## chalcopyrite Ga0.5Al0.5N, (001) plane strained biaxially by -2.25%
DFT (r2SCAN) results
strain energy per atom: 10.75 meV/atom
mean in-plane stress (negative in compression): -7.050 GPa

## Nb4Ru intermetallic (I4/m, no. 87)
hybrid DFT (HSE06) results
DOS near EF (about ±0.2 eV): 0.504 states/eV per atom

## lithium silver fluoride (LiAgF2) (R-3m, no. 166)
DFT (r2SCAN) results
formation energy: -2.2 eV/atom

## antiperovskite Sr3SnO, -0.8% uniaxial strain parallel to [001]
optPBE-vdW results
V/N: 28 Å³/atom

## NaAgPtH6 (P312)
r2SCAN+rVV10 results
directional harmonic mean hole mass ⟨1/mh*⟩⁻¹: 0.585 m_0

## As2 B4 P1 Sb1 (Pmm2, no. 25)
ωB97X results
calculated band gap Eg: 5.9 eV

## TaNb3Ni2 (Fmm2)
DFT-PBEsol results
V/N: 15 Å³/atom

## Se5 Te1 (C2, no. 5)
DFT (LDA) results
arithmetic mean of the Voigt and Reuss shear moduli: 24.14 GPa
isotropic Young's modulus in the Voigt–Reuss–Hill (VRH) scheme: 60.18 GPa
maximum zone-centre vibrational frequency of the computational cell: 203.3 1/cm
ΔH_mix from the P3121 end members Te and Se: 0.442 meV/atom
νH: 0.246
longitudinal sound velocity vl (polycrystalline): 3.474 km/s

## lanthanum chromium molybdenum oxide (La2CrMoO8) (C2, no. 5), +3% uniaxial strain parallel to [001]
TM results
calculated band gap Eg: 0.2 eV

## Nb3In intermetallic (Pm-3n, no. 223), (110) plane strained biaxially by +1%
BLYP results
DOS near EF (about ±0.2 eV): 1.553 states/eV per atom
strain energy per atom: -1.957 meV/atom
mean in-plane stress (negative in compression): -0.431 GPa

## TiMoPt6 intermetallic (P4/mmm, no. 123)
PET-OMat-S (machine-learned potential) results
V/N: 15 Å³/atom

## Ac1 Na2 S2 Te2 Y1 (P2/m, no. 10)
hybrid DFT (HSE06) results
remark: doubtful: it includes the strain energy of another functional's geometry
formation energy: -1.7 eV/atom

## Ba3 Cl2 I1 P3 Sr3 (Cm, no. 8)
hybrid DFT (HSE06) results
remark: doubtful: it includes the strain energy of another functional's geometry
alloy formation enthalpy from the R3m parent compounds BaSrPCl and BaSrPI: 13.98 meV/atom

## Cl1 H1 In1 (I4/mmm, no. 139), under an applied pressure of 6 GPa
r2SCAN-L results
V/N: 19 Å³/atom

## ordered SrS0.25Se0.75 (Pmmm, no. 47)
WC results
formation energy: -2.3 eV/atom

## ordered GaP0.4As0.6 (I-4m2, no. 119)
DFT (LDA) results
calculated Eg^dir: 0.963 eV
observed: GaP0.4As0.6 (alloy, F-43m): band gap = 1.91 eV (300 K)

## La2RhNiB2N2 (P-4m2)
hybrid DFT (HSE06) results
calculated band gap Eg: 0.0 eV

## O1 Pt3 S5 (R3, no. 146)
HSE06+D3(BJ) results
formation energy: -0.5 eV/atom

## W3MoSi8 (P4/mmm)
DFT-PBEsol results
frequency of the lowest Γ-point optical mode (negative values denote imaginary frequencies): 92.11 1/cm
e-ph resistivity at 300 K (I ∥ ab): 14.37 uOhm cm
300 K lattice-scattering resistivity along c: 10.28 uOhm cm
e-ph coupling constant: 0.091
300 K electron mean free path: 40.34 nm

## beryllium mercury sulfide (Be4HgS5) (R3m, no. 160)
DFT-PBEsol results
Debye temperature from elastic constants: 447.2 K

## B1 O3 Y1 (P21/m, no. 11)
DFT (LDA) results
V/N: 11 Å³/atom
observed: B1 O3 Y1 (Cmcm): volume = 10.89 Å³/atom (diffraction)

## Mg2NiAu3 intermetallic (R-3m, no. 166)
TM results
DOS near EF (about ±0.2 eV): 0.505 states/eV per atom

## As1 B2 Ga2 P1 Sb2 (C2, no. 5)
B3PW91 results
V/N: 20 Å³/atom

## PtSn intermetallic (P213, no. 198), cell parameters taken from RhSn
DFT-PBEsol results
DOS near EF (about ±0.4 eV): 0.373 states/eV per atom

## titanium nickel palladium germanide (Ti3NiPd2Ge3) (Amm2, no. 38)
DFT (LDA) results
DOS near EF (about ±0.4 eV): 0.659 states/eV per atom
alloy formation enthalpy from the P-62m parent compounds TiPdGe and TiNiGe: 1.490 meV/atom

## Cu2 O4 Si1 Zn1 (C2/m, no. 12)
DFT (r2SCAN) results
remark: without LO-TO splitting
maximum zone-center phonon frequency (no LO-TO splitting): 785 1/cm

## Al1 Ga1 O1 S3 Zn1 (P1, no. 1)
DFT (r2SCAN) results
directional harmonic mean hole mass ⟨1/mh*⟩⁻¹: 1.113 m_0
maximum zone-centre vibrational frequency of the computational cell: 702.9 1/cm
alloy formation enthalpy from the I-4 parent compounds ZnGaAlS4 and ZnGaAlO4: 44.05 meV/atom

## CoPt2Cu intermetallic (P4/mmm, no. 123)
DFT-PBEsol results
V/N: 13 Å³/atom

## Ti3InN2 (P63/mmc)
DFT (r2SCAN) results
formation energy: -1.5 eV/atom

## TaTi2Mo9 (Immm)
hybrid DFT (HSE06) results
V/N: 16 Å³/atom

## calcium magnesium tungsten oxide (CaMgW2O8) (I-4, no. 82)
DFT (LDA) results
V/N: 11 Å³/atom

## Hf2 S2 Se4 Ta1 (P3m1, no. 156)
hybrid DFT (HSE06) results
calculated band gap Eg: 0.0 eV